Computed values

SCAN predicts that Sb2ScBiSe3Te3 (Pm) has a calculated electronic band gap of 0.7 eV.

rev-vdW-DF2 predicts that a sheet of GaTeSiAs (P3m1) (4 layers) (remark: doubtful) has a calculated electronic band gap of 0.3 eV.

HSE06 predicts that CdCaBa (P21/m) has a calculated electronic band gap of 0.0 eV.

HSE06 predicts that PdRb2O2(010) (Cmc21) (5.6 Å film) has a calculated electronic band gap of 1.3 eV.

HSE06 predicts that Mg2GeO4 (magnesium orthogermanate) (Fd-3m) has a calculated electronic band gap of 5.3 eV. When Mg2GeO4 (spinel, Fd-3m) is measured, the optical gap is 5.1 eV (film, spectroscopic ellipsometry).

HSE06 predicts that PtZr2Mg(110) (P4mm) (4.7 Å film) has a calculated electronic band gap of 0.0 eV.

HSE06 gives Nb2Te(001) (C2/m) (9.5 Å film) a calculated electronic band gap of 0.0 eV.

HSE06 predicts that L21 InPd2Gd has a calculated electronic band gap of 0.0 eV.

GAM predicts that the (010) surface of ZrCoGa2 (Cmcm) (9.4 Å film) has a calculated electronic band gap of 0.0 eV.

RS-DDH gives BiCaSe2Br (C2/m) a calculated electronic band gap of 2.4 eV.

HSE06 gives the (10-10) surface of Ca2CdO3 (P-3m1) (5.9 Å film) a calculated electronic band gap of 2.8 eV.

HISS gives AuInAs2 (C2/m) a calculated electronic band gap of 0.0 eV.

HSE06 predicts that a film, in (10-10) orientation, of Ni5Mn (about 7 Å thick ({11-20} on the underlying hexagonal axes), with Pt for the outermost Ni) has a calculated electronic band gap of 0.0 eV.

HSE06 predicts that Cu2SrSi2 (I4/mmm) has a calculated electronic band gap of 0.0 eV.

DSH gives Sb2H8IBr (P4mm) a calculated electronic band gap of 4.7 eV.

HSE06 gives AlYN2(010) (Pna21) (7.0 Å film) a calculated electronic band gap of 3.0 eV.

HSE06 predicts that Sn2Au3AgS4Te2 (P1) has a calculated electronic band gap of 1.3 eV.

HISS gives Ga8Ir4FeMn (C2/m) a calculated electronic band gap of 0.0 eV.

rVV10 gives a two-dimensional crystal of ZrSSe (Pmn21) (2 layers) a calculated electronic band gap of 0.7 eV. Experimentally, ZrSSe (P-3m1) has a band gap of 1.46 eV (single crystal, n-type, approximate).

HSE06 predicts that Rb2TeBrCl3I2 (Cm) has a calculated electronic band gap of 2.7 eV.

HSE06 gives Bi3ScSe6 (P21/m) a calculated electronic band gap of 1.2 eV.

BLYP predicts that Ge5SSe3Te(11-20) (R3m) (5.9 Å film) has a calculated electronic band gap of 1.0 eV.

r2SCAN gives the (100) surface of LaSeCl (Pnma) (15.0 Å film) a calculated electronic band gap of 1.6 eV.

MGGAC predicts that RuWV(100) (P4/nmm) (6.1 Å film) has a calculated electronic band gap of 0.0 eV.

HSE06 gives AlWO4 (P21/c) a calculated electronic band gap of 0.0 eV.

PBEsol+D3(BJ) predicts that Mg5Sb (Cmmm) has a calculated electronic band gap of 0.0 eV.

HSE06 gives rhombohedral NiLaO3(11-20) (8.1 Å film) (remark: doubtful) a calculated electronic band gap of 0.4 eV. Measurements on bulk NiLaO3 (R-3c) find a band gap of 0 eV (a metal, no gap).

HSE06 gives YSc3As4 (Cmmm) a calculated electronic band gap of 0.0 eV.

BEEF-vdW predicts that the (010) surface of BaCu2Te2 (Pnma) (6.6 Å film) has a calculated electronic band gap of 0.8 eV.

HSE06 predicts that Sn4SeSTe2 (Pm) has a calculated electronic band gap of 0.9 eV.

HISS gives the (10-10) surface of Sc2S3 (scandium sesquisulfide) (R-3c) (7.4 Å film) a calculated electronic band gap of 3.1 eV. In experiments on Sc2S3 (Fddd), the optical gap is 2.53 eV (at an unstated temperature, by diffuse reflectance, on a powder).

HSE12s gives a two-dimensional crystal of SnTi2Hf2S10 (C2/m) (1 layer) a calculated electronic band gap of 1.5 eV.